{"compound": "Mg2TaN3", "space_group": "C2/m, #12", "system": "(10-1) face", "method": "r²SCAN", "IP [eV]": 4.51}
{"compound": "Sc4Zr9S24", "space_group": "C2/m, #12", "method": "r²SCAN", "calculated band gap Eg [eV]": 1.12}
{"compound": "Y5N6", "space_group": "I4/mmm, #139", "method": "r²SCAN", "atomic volume [A^3/atom]": 14.2}
{"compound": "La15AgO24", "space_group": "I4/m, #87", "system": "(211) face", "method": "r²SCAN", "remark": "may be polar", "surface energy per unit area [J/m^2]": 1.05}
{"compound": "Hf5Ta2W2C9", "space_group": "P-3m1", "method": "r²SCAN", "K0 [GPa]": 300}
{"compound": "Sb2Si2As8Te3Se3", "space_group": "P1", "method": "r2SCAN+rVV10", "total magnetic moment per atom [μ_B/atom]": 0.00}
{"compound": "Lu3TaO7", "space_group": "C222_1, #20", "method": "r²SCAN", "total magnetic moment per atom [μ_B/atom]": 0.00}
{"compound": "Tm2O3", "space_group": "Ia-3", "experimental value": "volume 14.43 Å³/atom (diffraction)", "method": "r²SCAN", "atomic volume [A^3/atom]": 14.0}